K4WO5 (space group I4) (+2% biaxial strain in the (110) plane) was studied in r2SCAN, where its mean atomic volume equals 18.0 Å³/atom.

Within vdW-DF-cx, Mo4C3 (space group R-3m, #166) is found to have a mean atomic volume of 11.3 Å³/atom.

Pb3Sn2ZnTe6 (space group C2/m, #12) was studied in MACE-MPA-0 (machine-learned potential), where its mean atomic volume equals 32.8 Å³/atom.

ReTi2S2Se4 (space group P3m1, #156) was studied in rev-vdW-DF2, where its mean atomic volume equals 21.2 Å³/atom.

Within PET-OMat-S (machine-learned potential), PdPt2Ni4 (space group C2/m) is found to have a mean atomic volume of 12.9 Å³/atom.

Mn2AgAl3 (space group P4/mmm) was studied in PBEsol, where its mean atomic volume equals 13.7 Å³/atom.

Within LDA, HfFe2Ge (space group Fm-3m) is found to have a mean atomic volume of 12.6 Å³/atom.

Al4CO4 (space group Cmc21) (+2% biaxial strain in the (001) plane) was studied in HSE06, where its mean atomic volume equals 12.7 Å³/atom. In the lab, unstrained Al4CO4 (Cmc21) shows a volume of 12.46 Å³/atom (diffraction).

YRhH6 (space group R-3m, #166) was studied in PBEsol, where its mean atomic volume equals 7.9 Å³/atom.

Within HSE06, Sc5AsSe4 (space group Immm) is found to have a mean atomic volume of 20.2 Å³/atom.

Within PBEsol, SnGe12Si (space group R3m) (at 4 GPa) is found to have a mean atomic volume of 22.2 Å³/atom.

Zr3Bi2Sb (space group Cmcm, #63) was studied in r2SCAN, where its mean atomic volume equals 24.8 Å³/atom.